Computed values

[r²SCAN] AgCuAsO4 in I-4: length of lattice vector a = 5.667 angstrom, c = 5.892 angstrom, calculated density = 5.447 g/cm^3, nearest-neighbor distance averaged over all atoms = 1.832 angstrom
[r²SCAN] Zn2Hg3Se2Te3 in R3m, No. 160: length of lattice vector a = 4.396 angstrom, c = 54.25 angstrom, calculated density = 6.986 g/cm^3, nearest-neighbor distance averaged over all atoms = 2.641 angstrom
[r²SCAN] Ga2Cu2ScY in P-3m1, No. 164, pressure: 6 GPa: length of lattice vector a = 4.196 angstrom, c = 6.609 angstrom, calculated density = 6.599 g/cm^3, nearest-neighbor distance averaged over all atoms = 2.590 angstrom, minimum first-shell distance around Ga = 2.423 angstrom, maximum first-shell bond length around gallium = 2.423 angstrom
[r2SCAN+D3(BJ)] InGaS3 in Cmc21, -1% uniaxial strain along [100]: length of lattice vector a = 3.725 angstrom, b = 19.32 angstrom, c = 6.166 angstrom, calculated density = 4.203 g/cm^3, nearest-neighbor distance averaged over all atoms = 2.325 angstrom, minimum first-shell distance around S = 2.230 angstrom [experiment: InGaS3 (Cmc21): a = 3.811, b = 19.06, c = 6.194 Å (on the paper's own axes)]
[r2SCAN+D3(BJ)] hexagonal GaTe: length of lattice vector a = 4.068 angstrom, c = 17.01 angstrom, calculated density = 5.376 g/cm^3, nearest-neighbor distance averaged over all atoms = 2.544 angstrom, minimum first-shell distance around Te = 2.664 angstrom, maximum first-shell bond length around tellurium = 2.664 angstrom [experiment: a = 4.06, c = 16.96 Å (GaS type); GaTe (monoclinic, C2/m): density = 5.44 g/cm³]
[HSE06] MgCa2N2 in C2/m, No. 12: length of lattice vector a = 11.47 angstrom, b = 4.818 angstrom, c = 7.390 angstrom, calculated density = 2.516 g/cm^3, nearest-neighbor distance averaged over all atoms = 2.166 angstrom, β (conventional cell) = 121.1 degrees
[HSE06] SrCaS2O8 in P-3m1: length of lattice vector a = 5.287 angstrom, c = 7.426 angstrom, calculated density = 2.954 g/cm^3, nearest-neighbor distance averaged over all atoms = 1.641 angstrom
[r²SCAN] CdP2 in I4_122, No. 98: length of lattice vector a = 7.750 angstrom, c = 4.480 angstrom, calculated density = 4.303 g/cm^3, nearest-neighbor distance averaged over all atoms = 2.344 angstrom [experiment: a = 7.683, c = 4.46 Å (X-ray diffraction); CdP2 (α, Pna21): density = 4.18 g/cm³ (single crystal, X-ray)]
[r²SCAN] AlRu4Ti3 in Pmmm, No. 47: length of lattice vector a = 3.059 angstrom, b = 4.289 angstrom, c = 8.610 angstrom, calculated density = 8.452 g/cm^3, nearest-neighbor distance averaged over all atoms = 2.616 angstrom
[HSE06] Cd2K2OSe2 in C2/m, No. 12, (010) in-plane biaxial strain of +1.5%: length of lattice vector a = 13.36 angstrom, b = 4.207 angstrom, c = 7.727 angstrom, calculated density = 4.276 g/cm^3, nearest-neighbor distance averaged over all atoms = 2.498 angstrom, minimum first-shell distance around O = 2.121 angstrom
[r2SCAN+D3(BJ)] Pt3SSe5 in R3, No. 146: length of lattice vector a = 6.400 angstrom, c = 15.76 angstrom, calculated density = 9.019 g/cm^3, nearest-neighbor distance averaged over all atoms = 2.464 angstrom, average distance from Se to its 3 nearest neighbors = 2.507 angstrom
[r²SCAN] InS in Pnnm, No. 58: length of lattice vector a = 4.715 angstrom, b = 10.65 angstrom, c = 3.962 angstrom, calculated density = 4.904 g/cm^3, nearest-neighbor distance averaged over all atoms = 2.525 angstrom, minimum first-shell distance around S = 2.525 angstrom [experiment: a = 4.451, b = 10.65, c = 3.946 Å (orthorhombic, single crystal, 275 K, single-crystal X-ray diffraction, on the paper's own axes), density = 5.18 g/cm³]
[HSE06] AlGa2AsSe3 in Cm, No. 8: length of lattice vector a = 13.13 angstrom, b = 3.898 angstrom, c = 6.860 angstrom, calculated density = 4.580 g/cm^3, nearest-neighbor distance averaged over all atoms = 2.391 angstrom, β (conventional cell) = 98.84 degrees
[r²SCAN] Cs3H2F in P-3m1, No. 164: length of lattice vector a = 4.399 angstrom, c = 10.85 angstrom, calculated density = 3.832 g/cm^3, nearest-neighbor distance averaged over all atoms = 3.099 angstrom
[r²SCAN] Ti2VSiC4 in P3m1, No. 156, uniaxial [11-20] strain of -1.5%: length of lattice vector a = 3.211 angstrom, c = 10.73 angstrom, calculated density = 3.900 g/cm^3, nearest-neighbor distance averaged over all atoms = 1.942 angstrom, minimum first-shell distance around Si = 1.878 angstrom, maximum first-shell bond length around silicon = 1.948 angstrom
[r²SCAN] Ti2CuAl3 in R-3m, +2.25% biaxial strain in the (11-20) plane: length of lattice vector a = 5.225 angstrom, c = 12.11 angstrom, calculated density = 4.248 g/cm^3, nearest-neighbor distance averaged over all atoms = 2.655 angstrom, minimum first-shell distance around Al = 2.506 angstrom, maximum first-shell bond length around aluminum = 2.613 angstrom